At the DFT-LDA level, a freestanding sheet of antimony(III) telluride (Sb₂Te₃) [R-3m, #166] (2 monolayers) shows a theoretical E_g^dir of 0.400 eV.
At the HSE06 hybrid DFT level, the (110) surface of KNaH2 [P4/mmm] (15.4 Å film) shows a theoretical E_g^dir of 3.939 eV.
At the DFT (PBE) level, the (11-20) surface of ferroelectric LiNbO3 [R3c] (7.7 Å film) shows a theoretical E_g^dir of 2.903 eV. In the lab, bulk LiNbO3 (R3c) shows a smallest direct gap of 4.12 eV (optical absorption).
According to PBE0@PBE, magnesium sulphide (MgS) [P6₃mc, #186] has a theoretical E_g^dir of 5.220 eV.